Within GGA-PBE, Pd3Ni3Mg2N2 (space group P4mm) is found to have a volume of 12.9 Å³ per atom.
In2AlP3 (space group P3m1) was studied in GGA-PBE, where its volume equals 24.4 Å³ per atom.
CoNiAl2 (space group P4/mmm) was studied in GGA-PBEsol, where its volume equals 11.5 Å³ per atom.
Experimentally, PbZrO3 (Pbam) at ambient pressure has a volume of 14.27 Å³/atom (100 K, diffraction). Within GGA-PBE, cubic lead(II) zirconate (at 4 GPa) is found to have a volume of 14.3 Å³ per atom.